DFT results

wurtzite MgO(10-10) surface (11.4 Å film) was studied in PBEsol, where its valence band maximum below the vacuum level equals 5.47 eV. In the lab, MgO (Fm-3m) shows an ionisation energy of 6.7 eV (MIES).
Within r2SCAN+D3(BJ), a nanosheet of In2S3 (R-3m, no. 166) (1 layer) is found to have a theoretical bandgap energy of 1.46 eV. Measurements on bulk In2S3 (I41/amd) find a band gap of 2.12 eV (powder, optical characterisation).
Within rev-vdW-DF2, fluorite-type CoSi2 is found to have an electronic DOS in a window of about ±0.2 eV centered on the Fermi energy of 0.338 states/eV per atom and an average Fermi velocity of 7.580 10⁵ m/s.
Al2Ga4P5As (Cm, no. 8) was studied in PBEsol+D3(BJ) (remark: doubtful: it includes the strain energy of another functional's geometry), where its heat of formation equals -0.37 eV/atom.
Within optB88-vdW, Sn2GeSi (R-3m) is found to have a heat of formation of 0.16 eV/atom.
Within PBE, ZnO (F-43m) is found to have a cell volume per atom of 12.3 A^3/atom. As measured, ZnO (P63mc) has a volume of 11.80 Å³/atom (diffraction).
ordered In0.5Al0.5P (Cm, no. 8) was studied in r2SCAN, where its mean nearest-neighbour (NN) distance of phosphorus for a coordination number of 4 equals 2.463 angstrom.
Within MACE-MPA-0 (machine-learned potential), the point defect Al_Si (site 1 of 5) in SnSi5C6 (P3m1, no. 156) (1 in 15) is found to have a substitution energy of 0.35 eV.
Within PBE, ordered Mg0.8Cd0.2O(010) surface (Immm, no. 71) (6.6 Å film) is found to have a theoretical smallest direct gap of 2.169 eV.
Within r2SCAN, GaInScN3 (P3m1, no. 156) is found to have a theoretical smallest direct gap of 2.285 eV.
CGeSi4(100) surface (Imm2, no. 44) (5.4 Å film) was studied in PBEsol, where its electronic DOS in a window of about ±0.2 eV centered on the Fermi energy equals 0.524 states/eV per atom.
Within LAK, ordered Al0.25In0.5Ga0.25Te0.75Se0.25 (Immm, no. 71) (remark: doubtful: it includes the strain energy of another functional's geometry) is found to have a heat of formation of -0.21 eV/atom.
FeNa4O4 (P-1, no. 2) was studied in r2SCAN, where its cell length a equals 5.707 angstrom, its lattice parameter b equals 5.720 angstrom and its lattice parameter c equals 8.108 angstrom.
Within GFN1-xTB (tight binding), ordered Sn0.2Si0.3Ge0.5 (C2, no. 5) is found to have a cell volume per atom of 24.7 A^3/atom.
Within PBEsol, a neutral O interstitial in Y2TaNbO8 (C2) (24-atom cell) is found to have a theoretical max. energy gap near EF of 3.253 eV and a theoretical E_LUMO − E_HOMO of 3.253 eV.
The (111) surface plane of ceria (CeO2) (6.2 Å film) was studied in PBE+D3, where its valence band maximum below the vacuum level equals 6.20 eV. When CeO2 (Fm-3m) is measured, the ionisation energy is 7.7 eV (film, (111) face, photoelectron spectroscopy).